delafossite ScCuO2 (space group R-3m), at 2.5 GPa | DFT (PBEsol) | mean atomic volume: 12.4 Å^3/atom; vs experiment: ScCuO2 (R-3m) at ambient pressure: volume = 12.75 Å³/atom (diffraction)
B2NP (space group Cm), +0.75% uniaxial strain along [010] | DFT (LDA) | mean atomic volume: 9.6 Å^3/atom
ordered Mg0.5Zn0.5Te (space group No. 115) | DFT (PBEsol) | mean atomic volume: 30.6 Å^3/atom
shandite-type Ni3Sn2S2 (space group No. 166) | DFT (PBE) | mean atomic volume: 16.8 Å^3/atom; vs experiment: volume = 16.19 Å³/atom (diffraction)
beta-cristobalite SiO2 (space group No. 122), at 4 GPa | DFT (r2SCAN) | mean atomic volume: 13.0 Å^3/atom; vs experiment: SiO2 (P3221) at ambient pressure: volume = 12.57 Å³/atom (diffraction)
fcc Hf | PET-MAD-S 1.6 (machine-learned potential) | mean atomic volume: 22.5 Å^3/atom; vs experiment: Hf (P63/mmc): volume = 22.38 Å³/atom (diffraction)
NbAl (space group I41/amd) | DFT (PBE) | mean atomic volume: 16.9 Å^3/atom
KI (space group No. 225) | PET-OMAD-S (machine-learned potential) | mean atomic volume: 43.0 Å^3/atom; vs experiment: volume = 43.78 Å³/atom (diffraction)
ordered Mg0.5Zn0.5O (space group No. 8) | PET-OMAD-S (machine-learned potential) | mean atomic volume: 11.9 Å^3/atom
NbVMo (space group I4mm) | DFT (r2SCAN) | mean atomic volume: 15.6 Å^3/atom
B2 ScPt (space group No. 221) | DFT (LDA) | mean atomic volume: 16.9 Å^3/atom; vs experiment: volume = 17.48 Å³/atom (diffraction)
ZrNbN (space group No. 156) | DFT (LDA) | mean atomic volume: 14.3 Å^3/atom
cubic TiC, +2.4% biaxial strain in the (001) plane | MEAM (force field) | mean atomic volume: 11.2 Å^3/atom; vs experiment: unstrained TiC (Fm-3m): volume = 10.13 Å³/atom (diffraction)
α-MoB2 (space group No. 191) | rSCAN | mean atomic volume: 8.7 Å^3/atom; vs experiment: volume = 8.27 Å³/atom (diffraction)
cubic ZnS | LAK | mean atomic volume: 20.4 Å^3/atom; vs experiment: volume = 19.78 Å³/atom (diffraction)
w-BN (space group P63mc) | DFT (LDA) | mean atomic volume: 5.8 Å^3/atom; vs experiment: BN (F-43m): volume = 5.91 Å³/atom (diffraction)
W2NbCN2 (space group No. 156) | DFT (PBEsol) | mean atomic volume: 10.4 Å^3/atom
zinc-blende ZnSe (space group F-43m), +3% biaxial strain in the (110) plane | DFT (PBEsol) | mean atomic volume: 23.2 Å^3/atom; vs experiment: unstrained ZnSe (F-43m): volume = 22.55 Å³/atom (diffraction)
BeZnS2 (space group No. 115), -2.4% uniaxial strain along [001] | SCAN | mean atomic volume: 16.7 Å^3/atom
δ′-NbN | SevenNet-l3i5 (machine-learned potential) | mean atomic volume: 11.0 Å^3/atom; vs experiment: volume = 10.55 Å³/atom (diffraction)
bcc Rb | PET-MAD-S 1.6 (machine-learned potential) | mean atomic volume: 93.7 Å^3/atom; vs experiment: volume = 88.37 Å³/atom (77 K, diffraction)
TaWTiRu (space group No. 216) | DFT (PBEsol) | mean atomic volume: 15.3 Å^3/atom
vacancy-ordered double perovskite Cs2PbCl6 (space group No. 225) | DFT (r2SCAN) | mean atomic volume: 32.6 Å^3/atom; vs experiment: volume = 31.39 Å³/atom (diffraction)
TiAgAl2 (space group No. 119) | SevenNet-0 (machine-learned potential) | mean atomic volume: 16.5 Å^3/atom